DFT-PBEsol run on FePd2Ni in P2/m, under 4 GPa finished: calculated energy band gap = 0.00 eV
revTPSS run on MgCoAl4O8 in F-43m finished: calculated energy band gap = 1.87 eV
DFT-r2SCAN run on barium chromate in I41/a, -0.5% strain applied along the [100] axis finished: mean atomic volume = 15.7 Å³ per atom [experimental value: unstrained BaCrO4 (Pnma): volume = 15.38 Å³/atom (diffraction)]
r2SCAN+D3(BJ)+SOC run on pyrite platinum pernitride, +1.6% (001) biaxial strain, out-of-plane dimension fixed (remark: doubtful) finished: hole effective mass (harmonic mean over directions) = 0.284 mₑ